Simulation summary

TM gives SnS₂ [R3̄m, no. 166] a calculated VBM–CBM gap of 1.2 eV. When SnS2 (P-3m1) is measured, the band gap is 2.31 eV.

DFT-LDA predicts that PdNiK₄Se₄ [C2/m, no. 12] (remark: doubtful: it includes the strain energy of another functional's geometry) has an E_f of -0.9 eV/atom.

DFT (r2SCAN) gives Ni₅V [Cmmm, no. 65] (uniaxial strain ε = +3% along [001]) a longest Ni bond length in the first coordination shell of 2.524 Å and an average lateral strain of -1.050 %.

DFT (PBEsol) predicts that U₂KSe₆ [Immm, no. 71] has an E_f of -1.0 eV/atom.

DFT-LDA gives Fe₂MnMgN [P4/mmm, no. 123] a D(E) averaged from about 0.2 eV below to about 0.2 eV above EF of 0.866 states/eV per atom, an electron spin polarization in an energy window around EF of -20.56 % and a largest on-site spin moment of 1.288 Bohr magnetons.

BEEF-vdW gives LaSr₄Ba [Amm2, no. 38] (remark: doubtful: it includes the strain energy of another functional's geometry) an E_f of 0.1 eV/atom.

DFT (PBEsol) predicts that NiCoFePd [Pmmm, no. 47] (at a pressure of 3 GPa) has a unit-cell edge length a of 3.564 Å, a unit-cell parameter b of 3.643 Å, a c of 3.557 Å, a ρ_calc of 10.06 g/cm³, a mean nearest-neighbour (NN) spacing of 2.513 Å and a mean distance between the palladium site and the 12 closest atoms of 2.537 Å.

SevenNet-0 (machine-learned potential) predicts that C₂H₆O₆ [P2₁/c, no. 14] (remark: doubtful: it includes the strain energy of another functional's geometry) has an E_f of -1.1 eV/atom. Measurements on it find a formation enthalpy of -1426 kJ/mol (298 K, combustion calorimetry).

rVV10+SOC gives USbSe [P4/nmm, no. 129] a D(E) averaged from about 0.2 eV below to about 0.2 eV above EF of 1.420 states/eV per atom, a largest on-site spin moment of 2.099 Bohr magnetons and a largest magnitude of the atomic orbital moment μL of 2.421 Bohr magnetons. In the lab, USbSe (P4/nmm) shows an ordered moment of 1.5 μB (ZrSiS type, for U).

DFT (PBEsol) predicts that NiIr₃Si₂ [P4̄m2, no. 115] has a V/N of 14 Å^3/atom.

OFR2 predicts that BaIr [R-3m] has a D(E) averaged from about 0.2 eV below to about 0.2 eV above EF of 1.390 states/eV per atom and a ⟨vF⟩ of 2.647 10⁵ m/s.

HSE06+D3(BJ) gives C₁₂H₁₈Cd₂Cl₄N₆Te₂ [P1̄, no. 2] a calculated minimum direct energy gap of 2.792 eV, a Hill shear modulus of 4.98 GPa, a modulus of elasticity (Hill average) of 13.22 GPa and a ν_VRH of 0.326.